formula  symmetry  case  functional  remark  result  measured
tetragonal Cd4 S2 Se1 Te1  I-4m2  at 1.5 gigapascals  BLYP  -  mean density of states in a window of roughly ±0.2 eV centred on EF 0.263 states/eV per atom  -
InBiO4  P2/c  -  MACE-MPA-0 (machine-learned potential)  -  minimum optical phonon frequency ω_min at the Γ point (imaginary modes negative) 94.87 cm^-1  -
Co3GaAl2  P4/mmm  -  MACE-MPA-0 (machine-learned potential)  without LO-TO splitting  ω_max(Γ) 359 cm^-1  -
orthorhombic cadmium bismuth oxide (Cd4Bi6O13)  Amm2  -  DFT (PBEsol)  -  low-frequency dielectric constant 30  -
tetragonal lithium oxide (Li2O)  P42/mnm  input structure in space group 58, Pnnm  rigid-ion Morse (force field)  -  cell volume per atom 10 Å³ per atom  Li2O (Fm-3m): volume 8.18 Å³/atom (diffraction)
GaAlS3  Cc  -  DFT-LDA  -  mh* (harmonic average over directions) 1.364 m₀  -
Al2PAsO8  Cmmm  -  TASK  -  electron band mass 0.43 m₀  -
tetragonal Cl4 I2 K2 Te1  I4/mmm  at 4.5 gigapascals  CAM-B3LYP  -  calculated E_gap 4.2 eV  -
rhombohedral indium gallium aluminum antimonide (In2Ga3Al2Sb7)  R3m  -  HSE06 hybrid DFT  -  calculated E_gap 0.4 eV  -
tetragonal silver mercury scandium selenide (AgHg2ScSe4)  I-42m  -  SevenNet-l3i5 (machine-learned potential)  -  elastic modulus C44 14.04 GPa; Voigt-Reuss-Hill Poisson ratio ν_VRH 0.387; longitudinal sound velocity vl (polycrystalline) 2.950 km/s; transverse elastic wave velocity in the polycrystal 1.266 km/s; θD from the mean sound velocity 137.5 K  -
monoclinic Al3 In1 Se3 Te1  Cm  -  rev-vdW-DF2  -  ΔEf -0.6 eV/atom  -
hexagonal La-Ni-Cu compound LaNi3Cu2  P6/mmm  +1.2% (0001) biaxial strain  DFT (PBEsol)  -  mean density of states in a window of roughly ±0.2 eV centred on EF 0.581 states/eV per atom; E(ε) − E(0) 3.182 meV per atom; mean biaxial stress (tension positive) 2.984 GPa  -
beta-PbO  Pbcm  -  DFT-LDA  -  cell volume per atom 18 Å³ per atom  volume 19.30 Å³/atom (diffraction)
palladinite (PdO)  -  -  r2SCAN meta-GGA  -  elastic modulus C44 26.53 GPa; Voigt-Reuss-Hill Poisson ratio ν_VRH 0.405; longitudinal sound velocity vl (polycrystalline) 5.324 km/s; transverse elastic wave velocity in the polycrystal 2.124 km/s; θD from the mean sound velocity 308.3 K  -
YPtAu2  I4/mmm  -  MACE-MPA-0 (machine-learned potential)  -  elastic modulus C44 50.50 GPa; Voigt-Reuss-Hill Poisson ratio ν_VRH 0.353; longitudinal sound velocity vl (polycrystalline) 3.511 km/s; transverse elastic wave velocity in the polycrystal 1.673 km/s; θD from the mean sound velocity 209.5 K  -
rhombohedral ordered CdS0.8Te0.2  R3m  -  Stillinger-Weber (force field)  without LO-TO splitting  ω_max(Γ) 372 cm^-1  -
Li2H6SO3  Amm2  -  rVV10  -  electron band mass 0.42 m₀  -
cubic indium copper antimonide (InCuSb)  F-43m  in the AgCuSb lattice  r2SCAN meta-GGA  -  resistivity ρ at 300 K 8 μΩ-cm  -
trigonal Al1 F1 S1  P3m1  -  HISS  -  calculated E_gap 6.3 eV  -
monoclinic Ba2 Ge1 O6 Si1  P21  -  DFT (PBEsol)  -  average Si-site bond length (5 nearest neighbors) 1.903 angstrom  -
tetragonal yttrium cobalt platinum carbide (Y2CoPtC)  P4/mmm  -  rSCAN  -  ΔEf -0.7 eV/atom  -
cubic Ni-In-Sn compound Ni4In5Sn3  P-43m  -  SOGGA  -  cell volume per atom 19 Å³ per atom  -
tetragonal La-Zn-Al compound LaZnAl  P4/nmm  -  r2SCAN meta-GGA  -  mean density of states in a window of roughly ±0.2 eV centred on EF 0.696 states/eV per atom; intraband plasma frequency ωp (isotropic average) 3.142 eV; Drude plasma frequency for light polarized in the basal plane 3.549 eV; ωp ∥ c 2.104 eV; product of resistivity and electron mean free path, averaged over directions 25.45 10⁻¹⁶ Ω m²; ρλ perpendicular to the c-axis 21.50 10⁻¹⁶ Ω m²  -
tetragonal iron oxide (FeO2)  P42nm  +1.6% axial strain in the [100] direction  PBE0  -  maximum spin magnetic moment on a single atom 1.877 μB  -